First-principles data

GaAsSiSe (space group P3m1) was studied in r2SCAN+rVV10, where its hole mass (harmonic mean over directions) equals 0.296 m_e. Within MACE-MPA-0 (machine-learned potential), Ga5P3Se3 (space group Pmm2, #25) is found to have a shear modulus (Hill average) of 28.75 GPa, a Young's modulus (Hill average) of 73.13 GPa, a Poisson's ratio (Hill average) of 0.272, a longitudinal speed of sound in a polycrystal of 4.550 km/s, a transverse speed of sound in a polycrystal of 2.546 km/s and an elastic Debye temperature of 296.3 K. Within MEAM (force field), L12 FePd3 (P = 10 GPa) is found to have a lowest optical phonon at the zone centre (negative if imaginary) of 138.9 cm⁻¹. LaHTe2 (space group P2_1/m, #11) was studied in DFT-PBEsol, where its lowest optical phonon at the zone centre (negative if imaginary) equals -53.77 cm⁻¹. Mg2HfZrN4 (space group P2/m, #10) ((010) plane strained biaxially by +2.4%) was studied in DFT-r2SCAN, where its volume equals 11.7 Å³/atom. Zr2Ni2Sn (space group Cmmm, #65) was studied in DFT (LDA), where its density of states within about 0.2 eV of the Fermi level equals 0.626 states/eV per atom. Within mBEEF, Ti2Rh (space group I4/mmm) (-2% uniaxial strain along [001]) is found to have a density of states within about 0.2 eV of the Fermi level of 0.433 states/eV per atom, a mean Fermi velocity of 4.187 10⁵ m/s, an energy relative to the unstrained cell of 4.702 meV/atom and a uniaxial stress, positive in tension of -4.280 GPa. TiZrSnSe6 (space group R3) was studied in r2SCAN+rVV10, where its formation energy equals -1.04 eV/atom. Within DFT-r2SCAN, NdRuSi3 (space group I4mm, #107) is found to have a formation energy of -0.72 eV/atom. NiIn4Cu2 (space group I4/mmm, #139) was studied in SevenNet-0 (machine-learned potential) (remark: without LO-TO splitting), where its highest zone-center phonon frequency equals 197 cm-1. Within r2SCAN+rVV10, SrMgZn2Ge2 (space group P-3m1, #164) is found to have a density of states within about 0.2 eV of the Fermi level of 0.122 states/eV per atom. AuSiAs (space group R3m) was studied in DFT-HSE06, where its calculated band gap equals 1.37 eV. Within DFT-HSE06, anti-ThCr2Si2-type Gd2BiO2 ((001) plane strained biaxially by +2%) is found to have a density of states within about 0.2 eV of the Fermi level of 0.112 states/eV per atom, a spin polarisation near the Fermi level of -1.83 %, a largest spin moment on one atom of 6.938 μB, an energy relative to the unstrained cell of 8.992 meV/atom and a mean in-plane stress, positive in tension of 3.330 GPa. Within DFT-HSE06, Sc2Co4BCSi2 (space group Amm2) is found to have a density of states within about 0.2 eV of the Fermi level of 0.237 states/eV per atom. HfPtPdZn (space group I-4m2, #119) was studied in PET-OMAD-S (machine-learned potential), where its lowest optical phonon at the zone centre (negative if imaginary) equals 108.5 cm⁻¹. In the lab, Mn2P (P-62m) shows a band gap of 0 eV (a metal, no gap). Within DFT-HSE06, Mn2P (space group P4/nmm) (remark: not the ground state) is found to have a calculated band gap of 0.00 eV.